Benchmark for AgHg3SbO6 (R-3c)

Lattice constant c. Calculations give 12.59 Å with DFT-r2SCAN. Measurements give 12.601 Å (293 K, diffraction).

Volume. Calculations give 15.42 Å³/atom with DFT-r2SCAN, 15.2 Å³/atom with DFT-PBEsol, 15.08 Å³/atom with SCAN+rVV10 and 15.46 Å³/atom with SevenNet-l3i5+D3(BJ) (machine-learned potential). Measurements give 15.32 Å³/atom (293 K, diffraction).

Lattice constant a. Calculations give 9.656 Å with DFT-r2SCAN. In the lab it is 9.627 Å (293 K, diffraction).